Formula  Space group  Case  expt.  Method  Remark  Result
cubic Rh₇Au  Fm3̄m  -  -  HSE06  without LO-TO splitting  ω_max(Γ) 242 1/cm
monoclinic Hf₂NbS₅Te  Cm  -  -  r2SCAN+D3(BJ)  -  cell length a 18.65 Å; b lattice parameter 3.570 Å; unit-cell edge length c 6.144 Å; ρ 5.990 g/cc; mean NN distance 2.535 Å; cell angle beta (conventional cell) 90.57 degrees
tetragonal Ta₂Co  I4/mcm  biaxial ε_∥ = -1%, (110) plane  unstrained Ta2Co (I4/mcm): volume 15.49 Å³/atom (diffraction)  PET-MAD-S 1.6 (machine-learned potential)  -  cell volume per atom 15.2 Å³ per atom
Pt3Ni4  C2/m  -  -  PBEsol  -  cell volume per atom 12.5 Å³ per atom